Calculated properties

cubic nickel palladium silicide (NiPdSi) in #216 (on the lattice of PtPdSi) was studied in PBEsol, where its magnetic moment equals 0.00 μB per atom.
FeCoPtNi in Pmmm was studied in LDA, where its magnetic moment equals 1.33 μB per atom. In the lab, Fe0.25Co0.25Ni0.25Pt0.25 (alloy, Fm-3m) shows a saturation moment per atom of 1.456 μB (50 K, isothermal magnetization curve).
Within PBEsol, calcite-type vanadium(III) borate in #167 (+2.4% biaxial strain in the (0001) plane, other dimensions held) is found to have a magnetic moment of 0.40 μB per atom. Experiment gives unstrained VBO3 (R-3c) a saturation moment per atom of 0.362 μB (single crystal, static magnetisation).
Within LDA, cubic Fe₄Co₃Pd intermetallic in #229 (+1.2% shear strain between [001] and [110]) is found to have a magnetic moment of 2.06 μB per atom.
cubic ruthenium nickel germanide (RuNi₂Ge) in #225 (on the lattice of RuNi2Sn) was studied in PBE, where its magnetic moment equals 0.33 μB per atom.
Within MS2, a sheet of NiO (remark: doubtful: the run may have ended in a false, metastable or unconverged electronic or spin state) is found to have a magnetic moment of 0.54 μB per atom.
Within PBEsol, trigonal Co₅Ag₂Cu intermetallic in #156 is found to have a magnetic moment of 1.00 μB per atom.
Within RPBE, cubic manganese monotelluride in #225 (+0.5% biaxial strain in the (111) plane) (remark: not the ground state) is found to have a magnetic moment of 2.40 μB per atom.
MoMnN in I-4m2 was studied in PBEsol, where its magnetic moment equals 0.68 μB per atom.
Within PBEsol, orthorhombic barium iron tin oxide (Ba₂FeSnO₆) in #47 is found to have a magnetic moment of 0.37 μB per atom.
Within r²SCAN, tetragonal copper iron tin sulphide in #121 is found to have a magnetic moment of 0.50 μB per atom.
cubic cobalt metal in #225 (+1.2% biaxial strain in the (001) plane) was studied in PW91, where its magnetic moment equals 1.67 μB per atom. Experimentally, unstrained Co (fcc, Fm-3m) has a saturation moment per atom of 1.75 μB.
A two-dimensional (2D) nanosheet of titanium vanadium oxide (TiVO₄) was studied in PW91, where its magnetic moment equals 0.17 μB per atom.
Within PBE, orthorhombic hafnium manganese gallium silicide (Hf₂MnGa₂Si) in #57 is found to have a magnetic moment of 0.00 μB per atom.
Within PBEsol, monoclinic copper(I) chromite in #12 (at 10 GPa) is found to have a magnetic moment of 0.00 μB per atom.
Within PBEsol, trigonal VNb₃Se₄Te₄ in #156 (+1% biaxial strain in the (10-10) plane) is found to have a magnetic moment of 0.07 μB per atom.
Within PBE, tetragonal lead calcium ruthenium oxide (PbCaRu₂O₆) in #121 (-3% uniaxial strain along [100], other dimensions held) is found to have a magnetic moment of 0.33 μB per atom.
Within r²SCAN, SrFeNiO4 in Cm is found to have a magnetic moment of 0.00 μB per atom.
orthorhombic sodium iron manganese oxide (NaFeMnO₄) in #74 was studied in PBE+U, where its magnetic moment equals 0.29 μB per atom.
cubic HfNbFe₄ intermetallic in #216 was studied in LAK, where its magnetic moment equals 1.30 μB per atom.
Within LDA, orthorhombic CrGe₂S₃ in #71 (+1.2% uniaxial strain along [001]) is found to have a magnetic moment of 0.67 μB per atom.
Within WC, orthorhombic manganese cadmium oxide (MnCdO₄) in #74 (at 9 GPa) is found to have a magnetic moment of 0.49 μB per atom.
hexagonal palladium ruthenium silicide (PdRuSi) in #189 (+2% biaxial strain in the (0001) plane) was studied in PBEsol, where its magnetic moment equals 0.10 μB per atom.
cubic vanadium(III) nitride (on the lattice of VO) was studied in LDA, where its magnetic moment equals 0.00 μB per atom.
Within PBEsol, monoclinic CrMoGe₂S₂ in #10 (+3% biaxial strain in the (001) plane, other dimensions held) is found to have a magnetic moment of 0.00 μB per atom.
Within PBEsol, orthorhombic titanium manganese oxide (TiMnO₄) in #31 (remark: not the ground state) is found to have a magnetic moment of 0.50 μB per atom.
orthorhombic rhodium nickel zinc carbide (Rh₇Ni₂Zn₃C₃) in #51 was studied in PBE, where its magnetic moment equals 0.10 μB per atom.
Within PBE, cubic cobalt vanadium silicide (Co₂VSi) in #225 is found to have a magnetic moment of 0.74 μB per atom.
Within PBE, tetragonal niobium manganese phosphide (Nb₂MnP) in #82 is found to have a magnetic moment of 0.00 μB per atom.
rhombohedral W₂RhCoAl₄ intermetallic in #166 (at 12 GPa) was studied in PBE, where its magnetic moment equals 0.34 μB per atom.
cubic manganese sulfide (Mn₃S₄) in #227 (+3.6% biaxial strain in the (111) plane) was studied in PW91, where its magnetic moment equals 0.43 μB per atom.
RhCu in P-6m2 was studied in LDA, where its magnetic moment equals 0.14 μB per atom.